Calculations on an orthorhombic Ge₂Si(1 0 0) slab in Pmn2₁ (7.8 Å layer with hydrogen surface passivation) with RPBE (remark: doubtful: it includes the strain energy of another functional's geometry) yield a surface energy γ relative to the bulk crystal and gas-phase H₂ of 0.261 J/m2.

With DFT (r2SCAN), we obtain for the (010) surface of PtGeO3 in Cc (17.6 Å film) an ionization potential of 5.94 eV.

With DFT-LDA, we obtain for monoclinic Ni₅Pd₂ in C2/m a lattice parameter a of 8.347 Å, a b-axis length of 2.566 Å, a lattice parameter c of 7.450 Å, a volumetric mass density of 10.57 g/cm³, an average nearest-neighbor distance of 2.424 Å and an angle between the a and c axes of the conventional cell of 94.37 °.

With HSE06@PBE, we obtain for tetragonal InAgTe₂ in I-42d a calculated E_g of 0.88 eV. As measured, it has a band gap of 0.96 eV.

Calculations on a neutral H interstitial (Hᵢ) in rutile-type RuO₂ (supercell of 24 atoms, under oxygen-rich conditions) with DFT (PBE) (remark: doubtful: it includes the strain energy of another functional's geometry) yield an E_form of 0.12 eV.

With r2SCAN+D4, we obtain for a neutral O interstitial (Oᵢ) in triclinic HgCdSe₂ in P1 (periodic cell with 24 atoms) a calculated widest gap in the density of states around E_F of 0.286 eV and a calculated highest occupied to lowest unoccupied eigenvalue gap of 0.286 eV.

Calculations on a wurtzite InN(11-20) slab (7.1 Å thin film) with DFT (PBE) yield a γ_surf of 1.23 J/m2.

Calculations on neutral As on the Al site (As_Al) in tetragonal Al₂PAs in P-4m2 (periodic cell with 32 atoms) with DFT (PBE) yield a calculated widest gap in the density of states around E_F of 0.451 eV and a calculated highest occupied to lowest unoccupied eigenvalue gap of 0.226 eV.

Calculations on monoclinic PdNiLi₄As₄ in C2/m with DFT (r2SCAN) yield an electronic DOS in a window of about ±0.2 eV centered on the Fermi energy of 0.172 states/eV per atom.

With DFT (PBEsol), we obtain for a trigonal CV₂(10-10) slab in P-3m1 (5.0 Å thin film) a calculated E_g of 0.00 eV. Measurements on bulk VC0.5 (alloy, orthorhombic, Pbcn) find a band gap of 0 eV (a metal, no gap).

With DFT (r2SCAN), we obtain for a neutral H interstitial (Hᵢ) in triclinic VNbTi₂O₈ in P1 (36-atom supercell, elemental reference states) (remark: doubtful: it includes the strain energy of another functional's geometry) an E_form of 0.49 eV.

With rVV10, we obtain for a neutral native Se interstitial (Seᵢ) in hexagonal MoWSe₄ in P-6m2 (periodic cell with 24 atoms) a displacement d_max of the most displaced host atom of 0.330 Å.